Calculated properties

Task: estimate the r2SCAN result for Li2LuO6Br (R-3, No. 148) (at 8 GPa) (remark: doubtful: two programs disagree under PBEsol; without LO-TO splitting).
Answer: highest-frequency Γ mode without LO–TO splitting 745 cm⁻¹

Task: estimate the r2SCAN+rVV10 result for In3AlN4 (P-43m, No. 215) (-1% biaxial strain parallel to (001)).
Answer: ΔE vs. the undeformed cell 1.621 meV/atom and average in-plane normal stress (+ tensile, − compressive) -1.771 GPa

Q: What does HSE06 give for CaNiPN (P4/nmm, No. 129)?
A: The lowest Γ-point phonon frequency excluding acoustic modes (imaginary reported as negative) is 160.2 cm⁻¹.

Task: estimate the SevenNet-l3i5 (machine-learned potential) result for LaTiPd2Zn (I-4m2, No. 119).
Answer: modulus of rigidity (Hill average) 17.35 GPa, E_Hill 49.14 GPa, elastic stiffness coefficient c11 110.7 GPa, elastic stiffness coefficient c12 86.40 GPa, elastic stiffness coefficient c13 86.81 GPa and elastic stiffness coefficient c33 144.1 GPa

Task: estimate the rVV10 result for Si2Sb2Te3Se3 (P1).
Answer: conduction-band effective mass 0.12 m0

Task: estimate the RS-DDH result for MgZn3O4 (Cmmm, No. 65) ([100] axis strained uniaxially by -3.6%).
Answer: calculated minimum direct band gap 3.577 eV
In the lab, Mg0.25Zn0.75O (alloy, wurtzite, P63mc) shows a band gap of 3.8 eV (film, 300 K, optical absorption).

Task: estimate the HISS result for Ir2Rh2Cu (Cm, No. 8) (at 20 GPa).
Answer: DOS within ~0.2 eV of EF 0.659 states/eV per atom

Task: estimate the HSE06 result for Si4GeSn3 (Pmm2, No. 25) (remark: without LO-TO splitting).
Answer: highest-frequency Γ mode without LO–TO splitting 442 cm⁻¹